Simulation summary

wurtzite zinc telluride (P63mc) by revPBE+D3 (remark: without LO-TO splitting) -> top zone-centre optical mode 182 cm^-1; vs experiment: ZnTe (zinc blende, F-43m): highest zone-centre phonon = 177 cm⁻¹ (single crystal, 300 K, off-resonance Raman)